Computed values

Compound, Symmetry, System, Theory, Remark, Result, experiment
CdLi2SiSe4, I-4, -, MACE-MPA-0 (machine-learned potential), -, volume 25 Å³ per atom, -
HfNbSTe3, P3m1, -, LDA, -, density of states within about 0.2 eV of the Fermi level 0.635 states/eV per atom, -
AlInPSb, Pmm2, -, PET-OMat-S (machine-learned potential), -, volume 22 Å³ per atom, -
Bi3SbSeTe5, Cm, -, r2SCAN+D3(BJ), doubtful: it includes the strain energy of another functional's geometry, formation energy -0.2 eV per atom, -
ordered Mg0.625Cd0.375S, P-4, +0.5% uniaxial strain along [100], PBEsol, -, volume 23 Å³ per atom, -
Sn2CuAuNi4, R-3m, -, PBEsol, -, formation energy -0.2 eV per atom, -
ordered PtGe0.25Si0.75, Pm, -1.6% uniaxial strain along [010], PBE, -, lattice constant a 5.749 Å; lattice constant b 3.590 Å; lattice constant c 6.084 Å; density 12.39 g/cm³; mean distance to the nearest neighbour 2.449 Å; shortest distance from Pt to its first shell of neighbours 2.425 Å, -
MnFe2, Fmmm, +1.6% biaxial strain in the (010) plane, PBE, -, net magnetic moment 1.7 μB per atom, -
ordered Sc0.75In0.25N, P2_1/m, -1.5% uniaxial strain along [100], SCAN, -, mean electron effective mass 0.48 electron masses, -
Cs2MnS2, Ibam, +0.75% uniaxial strain along [001], PBEsol, -, volume 32 Å³ per atom, unstrained Cs2MnS2 (Ibam): volume = 33.54 Å³/atom (diffraction)
Al2GaP3, P3m1, -1.6% biaxial strain in the (0001) plane, PBE0@PBE, -, computed band gap 2.7 eV, -
Zn4SnGeSi2N8, P1, "-3% uniaxial strain along [100], other dimensions held", PBE, -, computed band gap 2.0 eV, -
forsterite (Mg2SiO4), Pnma, at 1.5 GPa, r²SCAN, -, computed smallest direct gap 5.650 eV, "Mg2SiO4 (forsterite, Pnma) at ambient pressure: band gap = 8.7 eV (300 K, normal-incidence specular reflectance)"
TiN, -, "+1.5% biaxial strain in the (001) plane, other dimensions held", AM05, -, lowest optical phonon at the zone centre (negative if imaginary) 487.2 cm⁻¹, -
Pt2SiO4, Fd-3m, -, PET-OMat-S (machine-learned potential), without LO-TO splitting, highest zone-center phonon frequency 739 cm⁻¹, -
Sn4PbS5, I4/mmm, -1.5% biaxial strain in the (001) plane, PBEsol, -, "energy relative to the unstrained cell 6.021 meV/atom; mean in-plane stress, positive in tension -2.702 GPa", -